DFT results

According to PBEsol, Mn1 Pd1 (#123) has a volume per atom of 13.9 Å3/atom. As measured, it has a volume of 14.84 Å³/atom (diffraction).
According to rev-vdW-DF2, ordered ZrS0.8Se1.2 (#156) has a volume per atom of 24.0 Å3/atom.
At the PBEsol level, Nb1 Pd2 Si4 Zr1 (#6) shows a volume per atom of 15.5 Å3/atom.
According to PBEsol, hexagonal close-packed ruthenium has a volume per atom of 13.3 Å3/atom. In experiments on it, the volume is 13.57 Å³/atom (diffraction).
At the PBEsol level, Co6 P4 Zr1 (#187) (under biaxial strain of +1.2% in the (10-10) plane) shows a volume per atom of 11.3 Å3/atom.
According to PET-OMAD-S (machine-learned potential), Au2CuIn (P4/mmm) has a volume per atom of 16.7 Å3/atom.
At the PBEsol level, Hg2 Mg1 Te5 Zn2 (#44) shows a volume per atom of 31.6 Å3/atom.
At the PET-MAD-S 1.6 (machine-learned potential) level, Al10 Cu2 Ir3 Pt1 (#38) shows a volume per atom of 14.0 Å3/atom.
At the PBEsol level, Ge1 Hf2 Pt1 (#11) shows a volume per atom of 18.5 Å3/atom.
At the r2SCAN level, Co4 Hf5 W1 (#123) shows a volume per atom of 16.4 Å3/atom.
At the HSE06 level, cubic perovskite strontium stannate (under biaxial strain of -1.5% in the (111) plane) shows a volume per atom of 13.1 Å3/atom. When unstrained SrSnO3 (Pnma) is measured, the volume is 13.07 Å³/atom (diffraction).
At the EAM (force field) level, NiAg3Cu4 (Pmm2) shows a volume per atom of 14.2 Å3/atom.